ordered ZnS0.4Te0.6 (Imm2) by PET-MAD-S 1.6 (machine-learned potential) → energy of formation -0.72 eV per atom
LiIrS2 (P6_3/mmc) by r²SCAN → energy of formation -0.78 eV per atom
La2Ge2S (R-3m) by GAM → energy of formation -0.95 eV per atom
Ga5NAs4 (I-4m2) by MS-PBEl → energy of formation -0.19 eV per atom
MgLuNO (Pmma) by HSE06 → energy of formation -2.18 eV per atom
B20 rhodium germanide by LDA → energy of formation -0.55 eV per atom [measured: RhGe (Pnma): formation enthalpy -113.8 kJ/mol, or -0.5897 eV/atom (direct synthesis calorimetry)]
LuNbO4 (P2/c) by MS-B86bl (remark: doubtful: it includes the strain energy of another functional's geometry) → energy of formation -3.03 eV per atom
V5Si (Cmmm) by HSE06 → energy of formation -0.36 eV per atom